First-principles data

At the r2SCAN+D3(BJ) level, AlB3P4 (space group Pmm2) (under 1.5 GPa) shows a V/N of 17.0 Å³/atom.
According to PET-OMat-S (machine-learned potential), In2Al2As3P (space group Fmm2) has a V/N of 25.6 Å³/atom.
At the DFT (PBEsol) level, Au2PbPSb (space group Amm2) (+2.4% strain applied along the [010] axis) shows a distance from Sb to its farthest first-shell neighbor of 2.568 angstrom and an avg. transverse strain εT of -0.309 %.
At the DFT (PBEsol) level, LiVO2 (space group R3m) (remark: doubtful: it includes the strain energy of another functional's geometry) shows an E_form of -2.28 eV atom⁻¹.
At the SevenNet-l3i5 (machine-learned potential) level, CoPt2Ni (space group Pmmm) (-4.5% biaxial strain parallel to (001)) shows a V/N of 12.9 Å³/atom.
Experimentally, NiAl (Pm-3m) has a density of 5.9 g/cm³ (B2, approximate) and a = 2.89 Å (CsCl type, phase in Cr-NiAl eutectic). At the DFT (PBEsol) level, B2 nickel monoaluminide (space group Pm-3m) shows a calculated density of 6.065 g cm⁻³, a ⟨dNN⟩ of 2.479 angstrom, a cell parameter a of 2.863 angstrom and an average distance from the Al site to its 12 nearest neighbors of 2.607 angstrom.
According to DFT (PBE), LaYLu2O6 (space group Pm) (+2% strain applied along the [100] axis) has a hole conductivity effective mass (directional harmonic mean) of 1.095 m0, an E(ε) − E(0) of 1.884 meV per atom and a σ (uniaxial, tension positive) of 2.290 GPa.
At the PBE+D3(BJ) level, TiPtS2Se2 (space group P2/m) (remark: doubtful: the gap is so narrow that the bands may be crossed or inverted) shows a calculated Eg^dir of 0.254 eV.
At the PBE0 level, ordered Cd0.5Hg0.5S (space group Pmn21) shows a calculated Eg^dir of 1.728 eV.
At the PBE+U level, Cs3Ni2F7 (space group I4/mmm) shows a net magnetization of 0.00 μB/atom.
In the lab, Pb2SiSe4 (P21/c) shows a volume of 27.97 Å³/atom (diffraction). At the PET-OMAD-S (machine-learned potential) level, Pb2SiSe4 (space group P21/c) shows a V/N of 27.7 Å³/atom.
At the DFT (PBEsol) level, MnFeAs (space group P-62m) (+2% biaxial strain in the (0001) plane) shows a net magnetization of 1.45 μB/atom.
Measurements on unstrained SiC (3C, F-43m) find a smallest direct gap of 6.0 eV (298 K). At the WC level, 8H-silicon carbide (space group P63mc) ((10-10)-plane biaxial strain: +1.6%, cell clamped out of plane) shows a calculated Eg^dir of 2.743 eV.
At the DFT (PBEsol) level, gallium nitride (-0.5% biaxial strain parallel to (0001)) shows an E(ε) − E(0) of 0.821 meV per atom and an average in-plane normal stress (+ tensile, − compressive) of -2.187 GPa.
According to DFT (PBE), Ti10FeSb5 (space group I422) has a maximum local spin moment of 1.510 μ_B.
According to DFT (PBEsol), ordered Cs0.5Rb1.5Se3 (space group Cm) (-3% biaxial strain parallel to (001)) has a V/N of 32.1 Å³/atom.
According to AM05, ordered Sn0.5Ge2.5V2 (space group I-4) (using the SnSi4Ge5 cell parameters) has a DOS within ~0.2 eV of EF of 0.718 states/eV per atom.
According to DFT (PBE), Ti4NbN5 (space group R-3m) (+1.5% uniaxial strain along [11-20]) has a lattice constant c of 37.17 angstrom, a calculated density of 5.946 g cm⁻³, a ⟨dNN⟩ of 2.126 angstrom, a smallest first-neighbour distance of titanium of 2.111 angstrom, a distance from Ti to its farthest first-shell neighbor of 2.144 angstrom and an avg. transverse strain εT of -0.379 %.
According to DFT (LDA), CaPbTi2O6 (space group P4/mmm) has a V/N of 11.4 Å³/atom.
At the PBE0 level, ordered Hg0.5Mg0.5Se (space group P3m1) (under 1 GPa) shows a calculated VBM–CBM gap of 1.80 eV.
At the DFT (LDA) level, SrCa (space group Pmma) shows a DOS within ~0.2 eV of EF of 1.260 states/eV per atom and a mean carrier speed at the Fermi energy of 2.236 10⁵ m/s.
According to PET-OMat-S (machine-learned potential), wurtzite indium antimonide (+2.4% strain applied along the [11-20] axis) has an E(ε) − E(0) of 3.084 meV per atom and a σ (uniaxial, tension positive) of 1.136 GPa.
At the RPBE level, Cu3V2Sb4 (space group P63/mmc) (-2.25% strain applied along the [1-100] axis) shows a DOS within ~0.4 eV of EF of 0.495 states/eV per atom, an E(ε) − E(0) of 4.345 meV per atom and a σ (uniaxial, tension positive) of -3.098 GPa.
According to SevenNet-l3i5 (machine-learned potential), NiAs-type nickel bismuthide has a V/N of 19.8 Å³/atom.
According to PBE0@PBE, Mg3N2O8 (space group P21/c) (ε = +2% along [001], all other strain components zero) has a calculated VBM–CBM gap of 7.79 eV.
At the PW91 level, a sheet of AgP2BiSe6 (remark: doubtful) shows an E_vac − E_CBM of 4.34 eV.
At the HSE06@PBE level, Zr3Si3N8 (space group R3) shows a calculated VBM–CBM gap of 3.81 eV.
At the DFT (r2SCAN) level, PbSiGe2 (space group P3m1) ((0001)-plane biaxial strain: +1.5%, cell clamped out of plane) (remark: doubtful) shows a mean carrier speed at the Fermi energy of 3.749 10⁵ m/s.
At the RPBE level, InGa2As3 (space group I-4m2) (+0.8% biaxial strain parallel to (001)) shows a V/N of 27.2 Å³/atom.
At the DFT (r2SCAN) level, TaNb6N7 (space group P-6m2) shows a calculated VBM–CBM gap of 0.00 eV.
Experiment gives unstrained TiO2 (rutile, P42/mnm) a highest zone-centre phonon of 826 cm⁻¹ (single crystal, B2g mode). At the DFT (r2SCAN) level, rutile TiO2 (space group P42/mnm) (-1% biaxial strain in the (001) plane) (remark: without LO-TO splitting) shows a highest optical phonon frequency at Γ of 831 cm⁻¹.
According to DFT (PBE), Cs2MoZnF6 (space group Fm-3m) has a V/N of 24.0 Å³/atom.